Calculated properties

When Ba2Sr2Hg3Ga (Pmm2) (periodic 1/1 multilayer) is calculated with r2SCAN+D3(BJ)-ATM, the formation energy is -0.51 eV per atom. We ran DFT-r2SCAN on Ti2Co3Ir3 (R-3m) (1 + 1 superlattice) (remark: doubtful: a missing or small moment may come from starting with too little spin, or none) and found that its density is 13.63 g/cm³, its mean distance to the nearest neighbour is 2.617 Å, its lattice constant a is 5.305 Å, its lattice constant c is 12.73 Å, its mean distance from Co to its 12 nearest neighbours is 2.635 Å and its mean distance from Ir to its 12 nearest neighbours is 2.635 Å. We ran DFT-PBEsol on Cr2As (Fm-3m) (remark: not the ground state) and found that its density of states within about 0.4 eV of the Fermi level is 1.305 states/eV per atom, its spin polarisation near the Fermi level is 47.49 %, its largest spin moment on one atom is 1.904 μB, its magnetocrystalline anisotropy (positive for an easy axis) is 0.000 meV/atom, its magnetocrystalline anisotropy per volume (positive for an easy axis) is 0.000 MJ/m³ and its orbital moment of the most magnetic element is -0.009 μB. When Cr2As (P4/nmm) is measured, the ordered moment is 1.34 μB (for Cr, the larger of two sites' moments, by neutron diffraction, on single crystals and powders). We ran DFT-PBEsol on Ta6WIr5 (Cmmm) and found that its density of states within about 0.4 eV of the Fermi level is 0.898 states/eV per atom.